Computed values

Cs2SiCl2F4 [No. 139], (110) in-plane biaxial strain of -1% by r²SCAN => out-of-plane strain normal to (110) 0.766 %
SnGe3Te4 [No. 65] by GGA-PBE => formation energy from the elements -0.12 eV atom⁻¹
GaAl7As8 [C2/m], -2.25% uniaxial strain along [100] by GGA-PBEsol => unit cell dimension a 11.63 Å, b 7.566 Å, c 6.542 Å, density 4.949 g cm⁻³, mean nearest-neighbour (NN) spacing 2.613 Å, shortest Al–neighbor distance in the first coordination shell 2.605 Å
TiNb7N8 [No. 47] by GGA-PBEsol => volume per atom 10.4 Å³ per atom
AuCu3-type ScIn3 by GGA-PBE => near-Fermi-level density of states (DOS, window half-width ≈ 0.2 eV) 0.520 states/eV per atom, Hill shear modulus 21.08 GPa, Young's modulus E in the Hill approximation 56.18 GPa, C11 86.27 GPa, C12 40.63 GPa, C44 20.00 GPa
ZnMnSeTe [No. 166], AFM, alternating (0001) planes by GGA-PBEsol => calculated band gap 0.00 eV
Li2SbPO6 [No. 148] by r2SCAN+rVV10 => electron effective mass 0.61 m₀
H2TeO3 [P1] by r2SCAN+D3(BJ) => volume per atom 10.7 Å³ per atom
TaNbCo4 [No. 187], (0001) in-plane biaxial strain of +2.4%, no out-of-plane cell relaxation by GGA-PBEsol (remark: doubtful) => net spin moment 0.43 μB per atom
wurtzite MgTe, (11-20) in-plane biaxial strain of +1% by GGA-PBE => total energy per atom referenced to zero strain 1.106 meV atom⁻¹, half-trace of the in-plane stress tensor (compression negative) 0.527 GPa
VAu4 [I4/m], +1.2% biaxial strain in the (110) plane by GGA-PBE => volume per atom 17.3 Å³ per atom
SiPdGe [P4/nmm] by r²SCAN => volume per atom 16.3 Å³ per atom
NaAg2PS4 [I-42m], -3.6% uniaxial strain along [001], other dimensions held by LDA => mean nearest-neighbour (NN) spacing 2.227 Å, shortest S–neighbor distance in the first coordination shell 2.042 Å, d_max from S to its first coordination shell 2.042 Å
SnSe [No. 131] by PET-OMat-S (machine-learned potential) => K_0 32 GPa [measured: SnSe (alpha-SnSe, GeS type, orthorhombic Pnma): bulk modulus = 31.1 GPa (synchrotron powder XRD in DAC)]
Ga3AlN4 [No. 156], (0001) in-plane biaxial strain of +1%, no out-of-plane cell relaxation by GW (G0W0@PBEsol) => calculated lowest direct band-gap energy E_dir 3.666 eV [measured: Ga3AlN4 (alloy, P63mc): band gap = 3.95 eV (film, 106 nm, 300 K, spectroscopic ellipsometry)]
CsGeBrI2 [No. 123], lattice parameters set to CsGeClI2 values by r²SCAN => K_0 27 GPa